Al₂Mo₂V₃ (R3̄m)
functional: MACE-MPA-0 (machine-learned potential)
G_Hill: 55.33 GPa
Hill-averaged Young's modulus: 150.8 GPa
elastic stiffness coefficient c11: 289.2 GPa
elastic stiffness coefficient c12: 127.5 GPa
elastic stiffness coefficient c13: 135.1 GPa
elastic stiffness coefficient c33: 276.8 GPa

S₃SiSr (Pm3̄m)
functional: TM
volume per atom: 20 Å3/atom

LaPbPd (P6̄m2)
functional: DFT-HSE06
remark: doubtful
density of states N(E) averaged over approximately EF ± 0.2 eV: 0.286 states/eV per atom
average Fermi velocity: 6.708 10⁵ m/s

As₂Ba₃BiNa₃ (P6̄2m), at p = 3 GPa
functional: DFT-HSE06
volume per atom: 30 Å3/atom

BaGe₇P₁₂ (R3̄), +1% equibiaxial strain in (0001)
functional: DFT-PBEsol
calculated band gap: 1.0 eV
experiment: unstrained BaGe7P12 (R-3): band gap 1.6 eV (powder, diffuse reflectance)

Cs3SbO4 (Imm2)
functional: LDA+U
remark: doubtful
reciprocal of the direction-averaged inverse hole effective mass: 3.823 m_0

indium nitride (InN) (P4₂/mnm)
functional: DFT-HSE06
volume per atom: 16 Å3/atom
experiment: InN (P63mc): volume 15.39 Å³/atom (diffraction)

AlAsGa₂P₂ (Pmm2)
functional: PET-MAD-S 1.6 (machine-learned potential)
formation energy: -0.6 eV atom⁻¹

Ir₃Mn (I4/mmm), ferromagnetic alignment
functional: WC
magnetic moment: 0.5 μB/atom

Co₂Ga₂IrMn₂Pd (P4̄m2)
functional: BEEF-vdW
magnetic moment: 1.1 μB/atom

Co₆Fe₅In (Immm), -0.8% equibiaxial strain in (001)
functional: HISS
magnetic moment: 2.1 μB/atom

Nb₂PtV (P4₂/mmc), ferromagnetically ordered
functional: OFR2
remark: doubtful
formation energy: -0.4 eV atom⁻¹

CaLaPb₂Pd₂ (P3̄m1)
functional: DFT-PBEsol
density of states N(E) averaged over approximately EF ± 0.2 eV: 0.513 states/eV per atom
G_Hill: 29.19 GPa
Hill-averaged Young's modulus: 76.87 GPa
elastic stiffness coefficient c11: 141.6 GPa
elastic stiffness coefficient c12: 83.32 GPa
elastic stiffness coefficient c13: 44.69 GPa

MnNb₅ (P4/mmm)
functional: rSCAN
density of states N(E) averaged over approximately EF ± 0.2 eV: 0.923 states/eV per atom

Ga₂Ru₈TaZr₅ (P2/m)
functional: DFT-r2SCAN
cell length a: 7.802 Å
b-axis lattice constant: 4.500 Å
length of lattice vector c: 7.806 Å
mass density: 10.19 g/cm3
mean nearest-neighbor separation: 2.705 Å
β (conventional cell): 109.5 degrees

Sc2PbZrO6 (R3)
functional: SevenNet-l3i5+D3(BJ) (machine-learned potential)
remark: without LO-TO splitting
ω_max(Γ): 636 cm^-1

CrI₆Mn₂ (C2/m)
functional: DFT-HSE06
magnetic moment: 1.6 μB/atom

CaO₁₀V₄ (Pmm2), AFM stacking of FM (100) layers
functional: DFT-r2SCAN
volume per atom: 13 Å3/atom

Ag2CuSn (P4/mmm)
functional: DFT-PBEsol
Debye temperature derived from elastic moduli: 225.8 K

C₄₂H₂₄N₁₆Te₂ (P1̄)
functional: r2SCAN+rVV10
remark: doubtful: the cell isn't fully relaxed
formation energy: 0.2 eV atom⁻¹

K2CdSn (Cmcm)
functional: DFT-HSE06
calculated band gap: 0.3 eV

Mg₂Pb₂S₇Zn₃ (Cm)
functional: DFT-r2SCAN
calculated direct gap Eg,dir: 2.012 eV

C₂₀H₁₂F₂N₄O₄ (C2/c), +0.5% equibiaxial strain in (100)
functional: RS-DDH
calculated band gap: 3.7 eV

Fe₆Ge₃SiW₂ (I4mm)
functional: DFT-r2SCAN
density of states N(E) averaged over approximately EF ± 0.4 eV: 0.527 states/eV per atom

O₈Se₃Te (Pm)
functional: r2SCAN+D3(BJ)
median of the energy distribution of optical transitions: 7.077 eV

Co₄Fe₃Si (I4/mmm)
functional: optB86b-vdW
magnetic moment: 1.7 μB/atom

C₁₆H₂₀S₂ (P1̄)
functional: r2SCAN+D3(BJ)
formation energy: -0.1 eV atom⁻¹

TaAg5 (P-62m)
functional: revTPSS
density of states N(E) averaged over approximately EF ± 0.2 eV: 0.434 states/eV per atom

GdP₂Y (R3̄m), +2.4% equibiaxial strain in (0001)
functional: PET-OMat-S (machine-learned potential)
strain energy per atom: 11.50 meV per atom
mean biaxial stress (tension positive): 3.244 GPa

AgCo₂ (I4/mcm)
functional: EAM (force field)
remark: without LO-TO splitting
ω_max(Γ): 296 cm^-1

NiRu₂Ti (P4/mmm), lattice fixed to that of WRu₂Ni
functional: MACE-MPA-0 (machine-learned potential)
bulk modulus K: 175 GPa

AuCoCuNi₂ (P4mm), +1.6% equibiaxial strain in (001)
functional: EAM (force field)
strain energy per atom: 1.535 meV per atom
mean biaxial stress (tension positive): 1.125 GPa